With HSE06@PBE, we obtain for MgZnSn2O6 (Pm, monoclinic) a computed minimum direct band gap of 2.067 eV.
Calculations on TaRu2Al (P4/mmm, tetragonal) ([100]–[001] shear strain: +1.8%) with DFT (PBE) (remark: without LO-TO splitting) yield a top zone-centre optical mode of 353 cm^-1.
With rigid-ion Morse (force field), we obtain for theta-aluminum(III) oxide (+1% strain along [010], no Poisson relaxation) a strain energy per atom of 1.083 meV/atom and a uniaxial stress (tension positive) of 3.762 GPa.
Calculations on PdInSn (Amm2, orthorhombic) (in the unit cell of CuInSn) with DFT (PBE) yield a mean magnitude of the group velocity on the Fermi surface of 8.194 10⁵ m/s.
Calculations on AuTe2I (Pmma) (+1.5% shear strain between [010] and [100]) with DFT (PBEsol) yield a strain energy per atom of 0.125 meV/atom and a shear stress of 0.088 GPa.
With rev-vdW-DF2, we obtain for TaWSe3Te (P3m1, trigonal) (+1% uniaxial deformation along [1-100]) a D(E) averaged from about 0.2 eV below to about 0.2 eV above EF of 0.589 states/eV per atom, a strain energy per atom of 0.772 meV/atom and a uniaxial stress (tension positive) of 1.288 GPa.
With DFT (PBEsol), we obtain for CoNi2RuSi4 (Pm) (at 6 GPa) a magnetic moment per atom of 0.03 Bohr magnetons per atom.
With DFT (PBE), we obtain for Li6Hf2O7 (C2/c) a CBM effective mass of 0.84 m0.
Calculations on CdI2-type palladium ditelluride (-2% isotropic strain within the (0001) plane) with DFT (PBE) (remark: without LO-TO splitting) yield a top zone-centre optical mode of 180 cm^-1.
Calculations on GeSiN2O (P21) (-1.5% biaxial strain in the (010) plane) with MACE-MPA-0 (machine-learned potential) yield a strain energy per atom of 4.049 meV/atom and a mean in-plane stress σ∥ (positive = tensile) of -3.312 GPa.
Calculations on LiLaW2O8 (lithium lanthanum double tungstate) (I-4, tetragonal) (-3% biaxial strain parallel to (001), zero out-of-plane strain) with DFT (PBEsol) yield a strain energy per atom of 16.42 meV/atom and a mean in-plane stress σ∥ (positive = tensile) of -6.748 GPa.
With DFT (PBEsol), we obtain for YAlPAs (R3m) a mass density of 3.479 g/cc, a mean nearest-neighbour distance of 2.477 Å, a lattice parameter a of 4.144 Å, a length of lattice vector c of 21.36 Å and a mean distance between the yttrium site and the 4 closest atoms of 2.686 Å.
With DFT (PBEsol), we obtain for a two-dimensional structure of RuFeCSe a work function φ of 4.71 eV.
Calculations on Pd2Cu2InSnBi2 (P3m1, trigonal) with DFT-LDA yield a D(E) averaged from about 0.2 eV below to about 0.2 eV above EF of 0.347 states/eV per atom.
Calculations on ZrTi2MoN4 (R3m) (+2.25% shear strain between [0001] and [1-100]) with r2SCAN meta-GGA yield a D(E) averaged from about 0.2 eV below to about 0.2 eV above EF of 0.446 states/eV per atom.
Calculations on BiNbBr8 (C2/m) (-0.75% biaxial strain in the (001) plane) with PBE+D3(BJ) yield a volume of 31.8 Å³/atom.
Calculations on rock-salt silver monoiodide with GFN1-xTB (tight binding) yield a volume of 28.9 Å³/atom. As measured, AgI (P6mm) has a volume of 34.45 Å³/atom (diffraction).
With PET-OMat-S (machine-learned potential), we obtain for CaFeCoSb2 (I-4m2) (remark: not the ground state) a compression modulus of 72 GPa.
Calculations on ZrTi2PdSi4 (Pm, monoclinic) with DFT (PBEsol) yield a volume of 15.4 Å³/atom.
Calculations on 4H-SiC (P63mc) (+1.5% biaxial strain in the (0001) plane) with DFT (PBE) yield a strain energy per atom of 8.193 meV/atom and a mean in-plane stress σ∥ (positive = tensile) of 8.172 GPa.
Calculations on GeSb2Se2Te2 (I-4m2, tetragonal) with r2SCAN meta-GGA yield a mass density of 6.082 g/cc, a mean nearest-neighbour distance of 2.880 Å, a lattice parameter a of 5.935 Å, a length of lattice vector c of 11.31 Å and a mean distance between the antimony site and the 6 closest atoms of 2.966 Å.
With MACE-MPA-0 (machine-learned potential), we obtain for RuNiCuAl3 (P3m1, trigonal) a single-crystal elastic constant C44 of 46.50 GPa, a Poisson's ratio (Voigt–Reuss–Hill average) of 0.341, a polycrystalline longitudinal elastic wave velocity vl of 6.099 km s⁻¹, a polycrystalline transverse sound velocity of 2.997 km s⁻¹ and an elastic-constant Debye temperature TD of 426.7 K.
With DFT (PBE), we obtain for CsKRuF6 (F-43m, cubic) a maximum spin magnetic moment on a single atom of 1.624 μ_B.
With PET-MAD-S 1.6 (machine-learned potential), we obtain for Ta4MoC5 (R-3m, rhombohedral) a single-crystal elastic constant C44 of 209.7 GPa, a Poisson's ratio (Voigt–Reuss–Hill average) of 0.274, a polycrystalline longitudinal elastic wave velocity vl of 5.812 km s⁻¹, a polycrystalline transverse sound velocity of 3.243 km s⁻¹ and an elastic-constant Debye temperature TD of 484.0 K.